Calculated properties

Within transition-state theory on rev-vdW-DF2//r2SCAN+rVV10 (no better than guessing on published processes), the initial uptake of HfCl4 after the inhibitor 3-hexyne (100 Pa; a layer with a one-molecule gap in each cell wherever it stays) on clean Cu(111) surface versus an a-TiO₂ surface with 4.1 OH groups per nm² (precursor at 10 Pa) (remark: this method missed its lab check on sticking probabilities; first steps on ideal surfaces, not a film's selectivity; one patch of a glass that a learned potential made; the limits are for a further step that takes 1 s or no time; this approach missed its lab check on selectivity; uptake on TiO2 is rough) is found to have a lower bound on the orders of magnitude by which uptake is faster on Cu(111) than on TiO₂ at 150 °C of -8.8, a lower bound on the orders of magnitude by which uptake is faster on Cu(111) than on TiO₂ at 350 °C of -11.1, an upper bound of log_10(r_Cu(111)/r_TiO₂), r = uptake rate, at 150 °C of 0.0 and an upper bound of log_10(r_Cu(111)/r_TiO₂), r = uptake rate, at 350 °C of -0.1.
F on C's site next to interstitial N in 4H-SiC (P63mc) (4H polytype, charge +1, spin 1/2, on the hexagonal site of C, about Cs symmetry, nucleus: Si with 3 C at 1.85 to 1.89 Å and 1 N at 1.86 Å, 1.86 Å from the atom with the most spin, mean of 2 alike) was studied in HSE (remark: a lower, rearranged state exists; the isotropic part lacks core polarization), where its isotropic hyperfine constant a(²⁹Si) equals 3.01 MHz and its b(²⁹Si) (A∥ = a + 2b) equals -0.66 MHz.
Within ωB97M-V/SMD//B3LYP-D4, the breaking of the Si–N bond by aqueous HF in a Si(OSiH₃)(NH₂)₂-NHSiH₃ cluster representing silicon oxynitride (3 further explicit waters, etchant at 1 mol/L, associative path) (remark: this method missed its lab check) is found to have an electronic complexation energy (reactant complex minus separated reactants) of -55.8 kJ/mol, an electronic energy change from the separated reactants to the first transition state (forming the Si-F bond) of -44.5 kJ/mol, an electronic energy of the first intermediate (adduct) relative to the separated reactants of -122.0 kJ/mol, an electronic energy of the second transition state relative to the separated reactants (Si-O forms and 2 H transfers) of -43.0 kJ/mol, an E_el(INT2, adduct) − E_el(separated reactants) of -152.1 kJ/mol and a third-step (H transfer) transition-state electronic energy relative to the reactants at infinite separation of -109.6 kJ/mol.
Within PBEsol on HSE06 geometries, Se replacing O in α-quartz SiO₂ (P3₂21, no. 154) (charge -1, spin 1/2, about C1 symmetry, nucleus: Si with 3 O at 1.67 to 1.69 Å and 1 Se at 2.43 Å, with the most spin) (remark: this charge is never the stable one; the isotropic part lacks core polarization) is found to have an isotropic hyperfine constant a(²⁹Si) of -939 MHz and a b(²⁹Si) (A∥ = a + 2b) of -31.5 MHz.
Within ωB97M-V/SMD//B3LYP-D4, the aqueous cleavage of the Si-C bond of Si(OH)3-C≡CH (a cluster model of a low-k film, as made or after a plasma) by F⁻ (3 further explicit waters, etchant at 1 mol/L, associative path) (remark: this method missed its lab check; B3LYP-D4 and ωB97M-V disagree, so the saddle may be misplaced) is found to have a maximum Gibbs energy rise from the reactants or any minimum to a later transition state at 25 °C of 47.2 kJ/mol, a log10 of the reaction rate per bond in 1/s from the Eyring equation at 25 °C with 1 M etchant of 4.5 and a base-10 logarithm of the second-order rate constant per bond in L/(mol·s) from the Eyring equation at 25 °C and infinite dilution of 4.5.
The etch reaction FeCl2(s) + H2(g) → FeHCl(g) + HCl(g) of bulk solid FeCl₂ (C2/m) was studied in HSE06-D3(BJ)//r2SCAN+rVV10 (remark: only r2SCAN+rVV10 has a lab check's verdict), where its energy of the overall reaction per atom removed equals 3.86 eV.
Within r²SCAN, a Zn atom (bonded to 4 O; 3.52 Å from the defect) at an O vacancy holding one H (charge +1; as H on metal; the missing O was bonded to 1 In and 2 Ga; nearest metals Ga at 1.7 Å, In at 2.2 Å, Ga at 2.5 Å, Zn at 3.0 Å and Ga at 3.5 Å) in low-density amorphous InGaZnO₄ (5.53 g/cm³) (remark: not checked against measurements; a learned potential made the glass; without the cell's charged background, about 0.2 eV higher per unit of positive charge; with the core hole its sign may differ) is found to have a Zn 1s binding energy shift without final-state effects, relative to the Zn average in the defect-free film of -0.25 eV and an initial-state contribution to the Zn 1s binding energy shift, referenced to the same atom with no defect present of 0.02 eV.
Within transition-state theory on r2SCAN+rVV10, dicarbonyl(cyclopentadienyl)cobalt adsorbed on amorphous Si3N4 with 4.3 NH2 and 4.3 NH per nm² (1.16 nm² cell) (remark: not checked against measurements; one patch of a glass that a learned potential made; the slab has a lower form) is found to have an E_a(molecular desorption, 250 °C) in the Arrhenius rate law of 0.64 eV, a log₁₀ of the Arrhenius prefactor for desorption of the intact molecule, in s⁻¹, at 250 °C of 17.0, a log10 of the molecular desorption rate constant in s⁻¹ at 150 °C of 9.3, a log10 of the molecular desorption rate constant in s⁻¹ at 250 °C of 10.8, a log10 of the molecular desorption rate constant in s⁻¹ at 350 °C of 11.8 and a log10 of the molecular desorption rate constant in s⁻¹ at 450 °C of 12.5.
Sb on Sn's site next to a vacancy of Sn in rutile SnO2 (P42/mnm) (charge -3) was studied in r²SCAN, where its ⟨q_Bader⟩ over 2 Sn atoms at 4.5 Å from the defect centre equals 2.54 e, its ⟨q_Bader⟩ over 2 Sn atoms at 4.6 Å from the defect centre equals 2.56 e and its net atomic charge from Bader analysis for one Sn atom 4.9 Å from the center of the defect equals 2.55 e.
Within r2SCAN+rVV10//rev-vdW-DF2, the surface reaction Sc(CH₃)Br₂_ads → ScBr₂_ads + CH₃_ads at the Al/Sc-terminated (111) surface of Al₃Sc (remark: the same calculation in rev-vdW-DF2 missed its lab check) is found to have an E_a from the adsorbed reactant of 0.62 eV.
ZrO₂:La,Nb (12.5 and 12.5 cat%, respectively) in the monoclinic P21/c phase (stress-free, one quasi-random Zr24La4Nb4O64 cell) was studied in GGA-PBEsol (remark: not checked against measurements), where its mean electronic dielectric constant equals 5.49.
Within r2SCAN+rVV10//rev-vdW-DF2, SiH₃Br* dissociation to SiH₂Br* + H* at the (111) surface of molybdenum (remark: the same calculation in rev-vdW-DF2 missed its lab check; it probably has a faster way to split) is found to have an E_a from the adsorbed reactant of 0.04 eV and a transition-state energy relative to the gas-phase reactant of -2.29 eV.
CH₃C(C)CCH* → CH₃CC* + CHC* on Ru(0001) was studied in RPBE//rev-vdW-DF2, where its E_a from the adsorbed reactant equals 1.33 eV.
the gas-phase dissociative ionization e⁻ + BH2(SiMe3) → BH2⁺ + SiMe3 + 2 e⁻ was studied in CCSD(T)//ωB97X-D3(BJ) (remark: not checked against measurements), where its reaction threshold energy from thermochemistry at 0 K equals 11.93 eV.
Within r2SCAN+rVV10//rev-vdW-DF2, the (010) surface of IrSi (Pnma) (axes: 5.6 × 3.3 × 6.3 Å) (remark: not checked against measurements) is found to have an E_vac − E_F of 5.02 eV. When IrSi (Pnma) is measured, the work function is 5.08 eV (photoemission in UHV).
Si-Si bond oxidation by peracetic acid in water (Si cluster model SiH(OH)₂-SiH₃) (3 further explicit waters, etchant at 1 mol/L, multistep oxidation) was studied in ωB97M-V/SMD//B3LYP-D4 (remark: this method missed its lab check; the change with temperature is unreliable), where its maximum Gibbs energy rise from the reactants or any minimum to a later transition state at 80 °C equals 83.4 kJ/mol and its log10 of the reaction rate per bond in 1/s from the Eyring equation at 80 °C with 1 M etchant equals 0.5.
Within r2SCAN+rVV10//rev-vdW-DF2, rhombohedral ZrBr (R3̄m, no. 166) (remark: not checked against measurements; its phonons are doubtful) is found to have a Δ_fH at T = 298 K, harmonic, referenced to Zr(s) + Br₂(g) at p(Br₂) = 1 bar of -1.335 eV atom⁻¹.
A substitutional Al atom in cubic C (Fd3̄m, no. 227) (in its lowest form at each charge) was studied in HSE (remark: a charge isn't stable at this strain), where its E_v-referenced +1/0 charge-state transition energy at -2% biaxial strain in the (001) plane, most favourable orientation equals -0.028 eV, its E_v-referenced +1/0 charge-state transition energy at +2% biaxial strain in the (001) plane, most favourable orientation equals -0.162 eV and its CTL (+1/0) from the valence band edge at -1% strain, [110] uniaxial loading, most favourable orientation equals -0.013 eV.
Slip by 1/2[1-10] on (111) in cubic Si (Fd3̄m, no. 227) (in the shuffle set, with 10×10²⁰ free electrons per cm³) was studied in r²SCAN, where its Burgers vector magnitude of the slip equals 3.850 Å.
Within rev-vdW-DF2//r2SCAN+rVV10, the reaction ZnCl2(PEt3)2* + 2 H* (on O) → Zn vacancy holding 2 H + ZnCl2(PEt3)2(g) at a top Zn atom (originally bonded to 3 O) on pristine wurtzite ZnO(101̄0) (1.34 nm² cell) (remark: not checked against measurements) is found to have an etch product desorption energy of 3.11 eV.
An In atom (bonded to 5 O; 3.76 Å from the defect) at an O vacancy holding one H (charge +1; as H on metal; the missing O was bonded to 3 In; nearest metals In at 2.0 Å, In at 2.5 Å, Zn at 2.8 Å, In at 2.9 Å and In at 3.3 Å) in amorphous In-Ga-Zn oxide (In:Ga:Zn = 4:2:3) was studied in r²SCAN (remark: not checked against measurements; a learned potential made the glass; without the cell's charged background, about 0.2 eV higher per unit of positive charge; with the core hole its sign may differ), where its In 1s binding energy shift without final-state effects, relative to the In average in the defect-free film equals 0.24 eV and its initial-state contribution to the In 1s binding energy shift, referenced to the same atom with no defect present equals 0.11 eV.
Within PBEsol + Boltzmann transport with a constant mean free path, tetragonal Ir₅TiMg₂B₂ (P4/mbm, no. 127) (r2SCAN structure) (remark: the same calculation in r2SCAN missed its lab check; the mean Hall coefficient's sign depends on the scattering that is assumed; so anisotropic that a polycrystal's value can lie far from the mean) is found to have a low-field Hall coefficient R_0 for H ∥ a at T = 295 K of 5.40 ×10⁻¹⁰ m³/C, a weak-field ordinary Hall constant at 295 K for a c-axis field (positive if hole-like) of -5.20 ×10⁻¹⁰ m³/C and a direction-averaged ordinary low-field Hall coefficient R_H at 295 K (negative for electrons) of 1.87 ×10⁻¹⁰ m³/C.
crystalline InGaZnO₄ (R3m) at a substitutional W doping level of 1.4×10²¹/cm³ (Ga-site fraction 11.1%) (crystal with Ga and Zn in separate layers, periodic array of neutral dopants, at the undoped r2SCAN lattice, site symmetry m, no spin-orbit coupling) was studied in TASK on r2SCAN geometries (remark: not checked against measurements; another form is close in energy, and other methods may prefer it; the mass is rough, as the band is strongly mixed), where its Fermi velocity relative to that of the undoped band, corrected for supercell zone folding equals 0.84.
Within DD-PBE0 on HSE06 geometries, interstitial Mo in monoclinic HfO2 (P21/c) (charge +2, spin 1, about Ci symmetry, nucleus: Mo with 6 O at 2.05 to 2.37 Å and 2 Hf at 2.56 Å, part of the defect and with the most spin) (remark: transition-metal guests' couplings missed their lab check; the ground state is unsure; the orbital term is left out, and may be large) is found to have an isotropic ⁹⁵Mo hyperfine coupling a of 65.7 MHz and an axial ⁹⁵Mo hyperfine coupling b (A∥ = a + 2b) of 12.5 MHz.
Within r2SCAN on r2SCAN+rVV10 geometries, a C atom (bonded to 3 H and N; one of 4 alike) of intact adsorbed SiH2(NMe2)2 on clean RuAl(110) slab (coverage 1.00 per nm²) (remark: at best metastable, as a reacted form is lower) is found to have a Q_Bader of C (ground state) of 0.30 e, a Bader charge on core-ionised C, counting the hole's positive charge of -0.80 e and a ΔN_Bader of the adsorbate (core-hole state minus ground state, overestimates charge transfer) of 0.50.
the gas-phase dissociation Ru(CO)3(PMe3)⁺ → Ru(CO)3⁺ + PMe3 was studied in ωB97M-V//ωB97X-D3(BJ) (remark: not checked against measurements; far from the other functionals), where its dissociation energy (T = 0 K) equals 2.96 eV.
the gas-phase dissociative electron attachment e⁻ + Ir(MeCp)(C2H4) → Ir(C2H4)⁻ + MeCp was studied in B2GP-PLYP-D3(BJ)//ωB97X-D3(BJ) (remark: not checked against measurements; a ground state's spin is unsure), where its reaction threshold energy from thermochemistry at 0 K equals 3.69 eV.
hydrogen interstitial (H_i) in a-In-Ga-Zn-O with In:Ga:Zn = 3:1:1 (Fermi level at the conduction band minimum, against ½H2) was studied in HISS (remark: a learned potential made the glass; the activation energy is too high, to judge by measurements), where its σ(E_f,min + E_m,LR) over samples, q = +1 equals 0.15 eV.
Within r2SCAN-D4//ωB97X-D3(BJ), gaseous TiHCl2⁻ (triplet, anion of: dichlorohydridotitanium) (remark: the singlet is spin-contaminated, so the true gap is probably about twice this) is found to have a S–T gap E_singlet − E_triplet (without ZPVE) of 0.24 eV.
the polar dissociation of an isolated CF₃NF₂ molecule to NF₂CF₂⁺ and F⁻ by electron impact (parent molecule: pentafluoromethylamine) was studied in B2GP-PLYP-D3(BJ)//ωB97X-D3(BJ) (remark: not checked against measurements), where its reaction threshold energy from thermochemistry at 0 K equals 10.65 eV.
Al(CH₃)* on Ir(111) (1.03 nm² cell) was studied in r2SCAN+rVV10//rev-vdW-DF2 (remark: not checked against measurements), where its average formation energy per adsorbed species at 9.7 per square nanometre, referred to solid aluminum and the gases CH₄ and H₂ equals -1.46 eV.
Within ωB97X-D3(BJ), gaseous MoO(Me-amd)⁺ (singlet, cation of: (N,N'-dimethylacetamidinato)oxomolybdenum) is found to have a Mo–O distance of 1.624 Å, a molybdenum–nitrogen distance (centre to ligand) of 2.012 Å, a θ_N-Mo-N of 65 degrees, a N-Mo-O bond angle (min.) of 113 degrees and a largest N–Mo–O bond angle of 114 degrees.